Simulation summary

When Ca$_2$CdPSb in Cmc2$_1$, #36 is calculated with PBEsol, the cell volume per atom is 26.0 A^3/atom. We ran PET-OMAD-S+D3(BJ) (machine-learned potential) on InAl$_4$GaSe$_5$S in Cm, #8 and found that its cell volume per atom is 23.4 A^3/atom. When Sc$_8$Au$_6$InSn in C2/m, #12 is calculated with PBEsol, the cell volume per atom is 19.6 A^3/atom. We ran MS2 on Ta$_2$O$_5$ in C2/m, #12 and found that its cell volume per atom is 17.7 A^3/atom. In experiments on Ta2O5 (Pmmm), the volume is 12.73 Å³/atom (diffraction).